First-principles data

Rb₃Sb₂I₆Br₃ [No. 164] | HSE06 | calculated smallest direct band-gap energy Eg,dir 1.95 eV
Sr₃MgGeP₄ [No. 5] | r2SCAN | calculated smallest direct band-gap energy Eg,dir 1.32 eV
magnesium tantalum nitride Mg₄TaN₄ [No. 2] | r2SCAN | calculated smallest direct band-gap energy Eg,dir 0.27 eV
Ti₂ON₂ [No. 15] | HSE06 | calculated smallest direct band-gap energy Eg,dir 2.17 eV
Cd₃Te₂Se [No. 44] | HSE06 | calculated smallest direct band-gap energy Eg,dir 1.41 eV | calculated band gap with SOC 1.18 eV
Be(NO₃)F [No. 24] | HSE06 | calculated smallest direct band-gap energy Eg,dir 5.76 eV
NaCl-type silver monoiodide | HSE06 | calculated smallest direct band-gap energy Eg,dir 3.43 eV; vs experiment: AgI (wurtzite, P63mc): band gap = 2.8 eV (300 K)
Se₄Br₂ [No. 5] | HSE06 | calculated smallest direct band-gap energy Eg,dir 1.61 eV
potassium tin iodide K₂SnI₆ [No. 87] | HSE06 | calculated smallest direct band-gap energy Eg,dir 1.45 eV | calculated band gap with SOC 1.20 eV
silver nickel niobium oxide Ag₃NiNbO₅ [No. 2] | r2SCAN+U | calculated smallest direct band-gap energy Eg,dir 1.22 eV
Na2Cd2ZrO5 [P-1] | HSE06 | calculated smallest direct band-gap energy Eg,dir 3.40 eV | ρ 5.76 g/cm3 | energy above the convex hull of competing phases 27 meV atom⁻¹
BiMnO3 [C2/c] | r2SCAN+U | calculated smallest direct band-gap energy Eg,dir 0.35 eV; vs experiment: band gap = 0.9 eV (monoclinic distorted perovskite, powder, soft X-ray emission and absorption)
Li₅PS₄Cl₂ [No. 38] | HSE06 | calculated smallest direct band-gap energy Eg,dir 3.96 eV
LiMnP [R-3m] | r2SCANh | calculated smallest direct band-gap energy Eg,dir 1.88 eV | ρ 3.07 g/cm3 | energy above the convex hull of competing phases 20 meV atom⁻¹; vs experiment: LiMnP (LiMnP type, P4/nmm): density = 3.05 g/cm³ (measured density)
Sn₂GeO₄ [No. 14] | r2SCAN+rVV10 | calculated smallest direct band-gap energy Eg,dir 1.99 eV
strontium tin oxide SrSn₂O₅ [No. 55] | r2SCAN | calculated smallest direct band-gap energy Eg,dir 2.90 eV